| Crystal | Symmetry | Case | Theory | Remark | Result | measured |
|---|---|---|---|---|---|---|
| VGaHg4O8 | F222 | - | vdW-DF-C09 | doubtful: the differences between the cells may be largely numerical noise or rounding | CBM effective mass 0.40 m₀ | - |
| Al4CuMgO8 | F-43m | - | DFT-PBEsol | - | theoretical density 4.051 g/cc; mean nearest-neighbour (NN) spacing 1.920 Å; lattice constant a 8.097 Å; average Cu-site bond length (4 nearest neighbors) 1.952 Å | - |
| InSc2Y3N6 | Pm | under +3.6% shear between [100] and [010] | DFT-PBEsol | - | CBM effective mass 0.24 m₀ | - |
| Pd6FeMn | P4/mmm | same cell size and shape as MnFeNi6 | DFT-PBE | - | net magnetization 1.00 μB/atom | - |
| NbLaBa2O6 | C2/m | - | DFT-PBEsol | - | volume 15.9 A^3/atom | volume = 15.61 Å³/atom (300 K, diffraction) |
| MoReO6 | - | ultrathin sheet | MS2 | doubtful | workfunction 6.66 eV | - |
| NbBiLi2O6 | Amm2 | [010] axis strained uniaxially by +3% | B3LYP | - | calculated minimum vertical band gap 2.240 eV | - |
| ordered Hf0.5Zr0.5S2 | Pmmn | - | PBE0@PBE | - | calculated minimum vertical band gap 2.524 eV | - |
| NiLiOS | R3m | under an applied pressure of 8 GPa | DFT-PBEsol | - | density of states N(E) averaged over approximately EF ± 0.2 eV 0.522 states/eV per atom; average band velocity magnitude at EF 2.941 10⁵ m/s | - |
| VBiO4 | Cmmm | - | MACE-MPA-0 (machine-learned potential) | doubtful: it relaxed to a cell whose proportions differ from the given one's by over 8% | volume 12.9 A^3/atom | VBiO4 (Pbcn): volume = 13.51 Å³/atom (diffraction) |
| B3NP2 | Imm2 | +1% biaxial strain in the (100) plane | HSE06@PBE | - | calculated minimum vertical band gap 1.808 eV | - |
| Ga2Y | P6/mmm | [0001] axis strained uniaxially by -1.5% | DFT (LDA) | without LO-TO splitting | highest optical phonon frequency at Γ 282 cm⁻¹ | - |
| TaWNi3Cu | R3m | - | DFT-PBEsol | - | density of states N(E) averaged over approximately EF ± 0.2 eV 1.207 states/eV per atom | - |
| AlCo2Ti | P4/mmm | [001] axis strained uniaxially by -1.6% | DFT (LDA) | - | calculated bandgap energy 0.00 eV | - |
| Cu3Sn | P63/mmc | -1.5% uniaxial strain along [1-100] | DFT-PBEsol | - | σ_uniaxial (tensile > 0) -1.068 GPa | - |
| TiO2 | P6222 | - | DFT (r2SCAN) | - | volume 19.8 A^3/atom | TiO2 (P42/mnm): volume = 10.40 Å³/atom (diffraction) |
| TaNbP2 | C2 | -0.5% biaxial strain in the (010) plane | DFT-PBE | - | lattice constant a 4.704 Å; unit-cell parameter b 11.46 Å; lattice parameter c 7.433 Å; theoretical density 8.794 g/cc; mean nearest-neighbour (NN) spacing 2.534 Å; minimum distance from Nb to its nearest neighbors 2.533 Å | - |
| TaSbO5 | Pm | -3% isotropic strain within the (001) plane | DFT-PBEsol | - | calculated minimum vertical band gap 2.719 eV | - |
| C15 Al2Y | - | under an applied pressure of 1 GPa | DFT (r2SCAN) | - | density of states N(E) averaged over approximately EF ± 0.2 eV 0.556 states/eV per atom; melting temperature 1905 K | Al2Y (Fd-3m) at ambient pressure: melting point = 1758 K |
| AgSc2KTe4 | P2/m | - | DFT-PBE | doubtful | CBM effective mass 0.46 m₀ | - |
| MnCaSSe | Cm | [100] axis strained uniaxially by +1.6% | DFT-PBEsol | - | volume 20.7 A^3/atom | - |
| BiSbGa2Te6 | - | ultrathin sheet, biaxially strained in plane by +3% | WC | doubtful | ionization potential (IP) 5.17 eV | - |
| SnAgNi2 | Fm-3m | +0.8% isotropic strain within the (111) plane | optB88-vdW | - | Fermi-level density of states 0.580 states/eV per atom; average band velocity magnitude at EF 6.151 10⁵ m/s | - |
| GaInSeTe | - | ultrathin sheet | HSE06@PBE | doubtful | ionization potential (IP) 5.81 eV | - |
| beta-GaAlO3 | C2/m | +2.4% biaxial strain in the (010) plane | RPBE | - | strain energy 12.13 meV atom⁻¹; average in-plane stress (σxx + σyy)/2 (tensile > 0) 7.311 GPa | - |
| CuAgI2 | P3m1 | - | GFN1-xTB (tight binding) | - | volume 32.7 A^3/atom | - |
| Al3AuLa | I4mm | under an applied pressure of 6 GPa | MACE-MPA-0 (machine-learned potential) | without LO-TO splitting | highest optical phonon frequency at Γ 372 cm⁻¹ | - |
| WS3 | P-42_1m | under an applied pressure of 2 GPa | PBE+D3(BJ) | - | lattice constant a 10.76 Å; lattice parameter c 3.613 Å; theoretical density 4.445 g/cc; mean nearest-neighbour (NN) spacing 2.172 Å; minimum distance from S to its nearest neighbors 2.130 Å; first-shell S bond distance (max.) 2.301 Å | - |
| K4SrSe2F2 | P4/mmm | - | PET-MAD-S 1.6+D3(BJ) (machine-learned potential) | - | volume 34.6 A^3/atom | - |
| MoHf3C4 | R-3m | - | PET-MAD-S 1.6 (machine-learned potential) | - | volume 11.8 A^3/atom | - |
| SnFeBa2O6 | P4/mmm | - | MACE-MPA-0 (machine-learned potential) | - | bulk modulus K 119 GPa | - |
| TiSnSi2O8 | C2 | - | DFT (LDA) | doubtful: the cells may differ in a second way, such as a distortion that only some of them made, so their differences needn't come from the stated change | CBM effective mass 0.98 m₀ | - |